crystal & symmetry & case & method & remark & result & lab value \\
\hline
orthorhombic Li$_{5}$AlO$_{4}$ & Pmmn, No. 59 & - & r²SCAN & - & lattice thermal conductivity along a at 300 K by the Boltzmann equation in r2SCAN 10.37 W/(m K); lattice thermal conductivity along b at 300 K by the Boltzmann equation in r2SCAN 7.69 W/(m K); lattice thermal conductivity along c at 300 K by the Boltzmann equation in r2SCAN 9.12 W/(m K); free path beyond which half of the heat is carried at 300 K by the Boltzmann equation in r2SCAN 25.3 nm; mean lattice thermal conductivity with one isotope of each element at 300 K by the Boltzmann equation in r2SCAN 9.14 W/(m K); share of the heat-carrying phonons' scattering that is by four-phonon collisions at 300 K by the Boltzmann equation in r2SCAN 5.5 % & - \\
triclinic Pb$_{2}$B$_{2}$O$_{5}$ & P1, No. 1 & (001) surface & r²SCAN & - & surface energy 0.6 J/m² & - \\
tetragonal Fe$_{4}$CoAl & P4/mmm, No. 123 & - & r²SCAN & - & volume 12 Å³ per atom & - \\
tetragonal CaCuIn$_{5}$ & P4/mmm, No. 123 & - & r²SCAN & - & volume 24 Å³ per atom & - \\
monoclinic In$_{2}$Se$_{5}$ & C2/m, No. 12 & - & r²SCAN & - & electronic permittivity by r2SCAN 9.37 & - \\
monoclinic HfZr$_{5}$N$_{5}$ & C2/m, No. 12 & - & r²SCAN & - & spread of the superconducting gap over the Fermi surface in r2SCAN 63 %; coherence length without defects in r2SCAN 84 nm; London penetration depth without defects in r2SCAN 59 nm; product of λ and the phonons' mean square energy in r2SCAN 859 meV²; logarithmic mean energy of the phonons that couple in r2SCAN 27.3 meV & - \\
Fe3Pd8 & C2/m & (20-5) surface & r²SCAN & - & work function 4.7 eV & - \\
orthorhombic Ca$_{7}$Ga$_{3}$N$_{2}$ & Cmmm, No. 65 & - & r²SCAN & - & volume 23 Å³ per atom & - \\
NiPtSi2 & P21/m & (210) surface, no spin & r²SCAN & - & work function 5.2 eV & - \\
monoclinic Mg$_{2}$NbN$_{3}$ & C2/c, No. 15 & - & HSE06 & - & volume 12 Å³ per atom & - \\
rhombohedral Sr$_{2}$PBr & R$\bar{3}$m, No. 166 & - & Boltzmann equation in r2SCAN+rVV10 & - & share of the lattice thermal conductivity that is tunnelling between modes at 300 K by the Boltzmann equation in r2SCAN 2.54 %; ratio of the best direction's lattice thermal conductivity to the worst's at 300 K by the Boltzmann equation in r2SCAN 1.62; lattice thermal conductivity in its worst direction at 300 K by the Boltzmann equation in r2SCAN 1.78 W/(m K); mean width of the phonons, as a share of their frequency, at 300 K by the Boltzmann equation in r2SCAN 1.64 %; mean lattice thermal conductivity at 300 K by the Boltzmann equation in r2SCAN 2.51 W/(m K) & - \\
monoclinic FeCoSi$_{2}$ & P2$_{1}$, No. 4 & - & r²SCAN & - & calculated band gap 0.0 eV & - \\
hexagonal ErMgTl & P$\bar{6}$2m, No. 189 & (11$\bar{2}$0) surface & r²SCAN & - & surface energy 1.1 J/m² & - \\
Cd4OS3 & P-43m & - & PBEsol, with HSE06's band energies & - & ambipolar mobility 46 cm²/(V s) & - \\
ErZn2 & Imma & (121) surface & r²SCAN & - & work function 3.7 eV & - \\
Sr2YTaO6 & I4/m & - & r2SCAN+rVV10 & - & density 6.42 g/cm³; energy above competing phases 16 meV/atom; cohesive energy 6.88 eV/atom & - \\
cubic PtSnS & P2$_{1}$3, No. 198 & - & a thermal average over PBEsol's bands (fitted to HSE06's, with spin-orbit coupling) & - & holes' conductivity mass on HSE06's bands 0.362 mₑ & - \\
MgSn2As2 & Cmc21 & (021) surface & r2SCAN+rVV10 & - & surface energy 0.5 J/m² & - \\
cubic IrSbTe & P2$_{1}$3, No. 198 & - & r²SCAN & - & density 10.94 g/cm³; energy above competing phases -89 meV/atom; cohesive energy 4.46 eV/atom & density 11.2 g/cm³ (pyrite type, 298 K, ordered, X-ray density) \\
Li4Sn3 & Immm & - & r²SCAN & - & plasma energy in r2SCAN 6.09 eV; resistivity at 300 K of a square wire 8 nm wide in r2SCAN 14.7 μΩ cm; phonon-limited resistivity at 77 K by Ziman's formula 2.88 μΩ cm; Drude lifetime of the electrons at 300 K in r2SCAN 8.3 fs; rise of the phonon-limited resistivity with temperature at 300 K in r2SCAN 0.358 % per K; ratio of the highest to the lowest resistivity by direction in r2SCAN 4.83 & - \\
monoclinic Sc$_{6}$CN$_{2}$ & C2/m, No. 12 & - & r²SCAN & - & resistivity at 300 K of a square wire 8 nm wide in r2SCAN, with any correction for spin-orbit coupling 31.0 μΩ cm; Drude lifetime of the electrons at 300 K in r2SCAN, with any correction for spin-orbit coupling 19.2 fs; phonon-limited resistivity at 77 K by Ziman's formula in r2SCAN, with any correction for spin-orbit coupling 1.94 μΩ cm; plasma energy in r2SCAN, with any correction for spin-orbit coupling 2.85 eV; rise of the phonon-limited resistivity with temperature at 300 K 0.446 % per K; ratio of the highest to the lowest resistivity by direction in r2SCAN, with any correction for spin-orbit coupling 5.89 & - \\
trigonal Ca$_{2}$VO$_{3}$ & P$\bar{3}$m1, No. 164 & - & Boltzmann equation in r2SCAN+U & without scattering by spins & ratio of the best direction's lattice thermal conductivity to the worst's at 300 K by the Boltzmann equation in r2SCAN+U 1.11; lattice thermal conductivity in its worst direction at 300 K by the Boltzmann equation in r2SCAN+U 24.15 W/(m K); mean lattice thermal conductivity in r2SCAN+U at 300 K 25.89 W/(m K) & - \\
tetragonal ordered AgIn$_{0.5}$Ga$_{0.5}$Te$_{2}$ & I$\bar{4}$, No. 82 & (100) surface & r²SCAN & perhaps lowered by a distortion & surface energy 0.5 J/m² & - \\
hexagonal Mg$_{3}$SiO$_{5}$ & P6$_{3}$mc, No. 186 & - & HSE06 & - & calculated least direct gap 3.58 eV & - \\
orthorhombic Mg$_{2}$CdTeSe$_{2}$ & Cmc2$_{1}$, No. 36 & - & Boltzmann equation in r2SCAN+rVV10 & - & share of the lattice thermal conductivity that is tunnelling between modes at 300 K by the Boltzmann equation in r2SCAN 2.10 %; ratio of the best direction's lattice thermal conductivity to the worst's at 300 K by the Boltzmann equation in r2SCAN 1.29; lattice thermal conductivity in r2SCAN with dispersion forces at 300 K in the worst direction 3.89 W/(m K); mean width of the phonons, as a share of their frequency, at 300 K by the Boltzmann equation in r2SCAN 1.21 %; mean lattice thermal conductivity at 300 K by the Boltzmann equation in r2SCAN 4.40 W/(m K) & - \\
tetragonal Cu$_{2}$BeSiTe$_{4}$ & I$\bar{4}$, No. 82 & temperature: 300 & r²SCAN & - & lattice thermal conductivity in its best direction at 300 K by the Boltzmann equation in r2SCAN 11.35 W/(m K); mean lattice thermal conductivity with one isotope of each element at 300 K by the Boltzmann equation in r2SCAN 11.56 W/(m K); share of the heat-carrying phonons' scattering that is by four-phonon collisions at 300 K by the Boltzmann equation in r2SCAN 12.9 %; free path beyond which half of the heat is carried at 300 K by the Boltzmann equation in r2SCAN 157.5 nm; lattice thermal conductivity along a at 300 K by the Boltzmann equation in r2SCAN 11.09 W/(m K); lattice thermal conductivity along b at 300 K by the Boltzmann equation in r2SCAN 11.09 W/(m K) & - \\
hexagonal WRu$_{3}$ & P$\bar{6}$m2, No. 187 & - & r2SCAN+rVV10 & - & formation energy 0.1 eV per atom & - \\
Cu4 Dy1 In1 & F4̄3m & - & r²SCAN & - & formation energy -0.3 eV per atom & - \\
tetragonal In$_{4}$GeSb$_{2}$Te & I$\bar{4}$2m, No. 121 & gap: G0W0, wavelength: 193, period: 100, width: 30, height: 150 & Meep, on r2SCAN+rVV10 with the gap of G0W0@r2SCAN & - & wire-grid extinction ratio at 193 nm 11.1 dB; wire-grid transmittance at 193 nm 28 % & - \\
YHf4N4 & I4/m & - & r²SCAN & - & volume 13 Å³ per atom & - \\
GeH3Cl & Cmc21 & (111) surface & r2SCAN+rVV10 & - & surface energy 0.1 J/m² & - \\
rhombohedral LiNbO$_{3}$ & R3c, No. 161 & - & HSE06 & - & highest vibration at Γ, without the longitudinal shift, in HSE06 915 cm⁻¹; strength of the strongest infrared line in HSE06 2166 km/mol per formula unit; strength per volume of all the infrared lines in HSE06 144.73 km/mol per Å³; share of the strongest infrared line in the strength of all, in HSE06 28 %; frequency of the strongest infrared line in HSE06 582 cm⁻¹ & LiNbO3 (R-3): highest zone-centre phonon 738 cm⁻¹ (powder, Raman scattering) \\